Formula & Symmetry & System & Theory & Remark & Volume [Å³/atom] & measured \\
\hline
Ir1 Pd5 & No. 12 & - & PET-OMat-S (machine-learned potential) & - & 15.1 & - \\
Al1 In6 Sb7 & No. 160 & +0.75% [1-100] uniaxial strain & r²SCAN & - & 34.5 & - \\
F6 In2 Ti1 & No. 164 & +0.8% [1-100] uniaxial strain & r²SCAN & - & 16.0 & - \\
Ta1 Ti1 W4 & No. 12 & - & GGA-PBEsol & - & 15.9 & - \\
C6 Ti5 V1 & No. 12 & biaxial ε∥ = +0.75%, (100) plane & r²SCAN & - & 10.0 & - \\
Pt2 Si2 U1 & No. 129 & - & MACE-MPA-0 (machine-learned potential) & - & 17.4 & volume 17.07 Å³/atom (diffraction) \\
Ba1 Cu1 P1 Te4 & No. 82 & - & r²SCAN & - & 36.9 & - \\
Mo1 N6 Ta1 W4 & No. 187 & - & r²SCAN & - & 10.3 & - \\
In1 W3 & No. 123 & - & r²SCAN & - & 17.1 & - \\
Co3 Cr1 Te4 & No. 215 & - & r²SCAN & doubtful & 23.8 & - \\
Ga1 Ir1 & No. 166 & - & PET-MAD-S 1.6 (machine-learned potential) & - & 14.3 & Ga1 Ir1 (Pm-3m): volume 13.55 Å³/atom (diffraction) \\
Ga2Al4P3Sb3 & P-4m2 & -1.2% biaxial strain in the (001) plane & MACE-MPA-0 (machine-learned potential) & - & 24.5 & - \\
Ir7 Pt1 & No. 42 & +3% [001] uniaxial strain & GFN1-xTB (tight binding) & - & 16.0 & - \\
Ca1 O6 Se1 Ti1 & No. 149 & - & SevenNet-0 (machine-learned potential) & - & 12.4 & - \\
C1 Nb2 Se2 & No. 166 & biaxial ε∥ = +2%, (0001) plane & r2SCAN+D3(BJ) & - & 17.7 & - \\
Ca1 La3 Pt2 Si2 & No. 1 & - & PET-MAD-S 1.6 (machine-learned potential) & - & 25.3 & - \\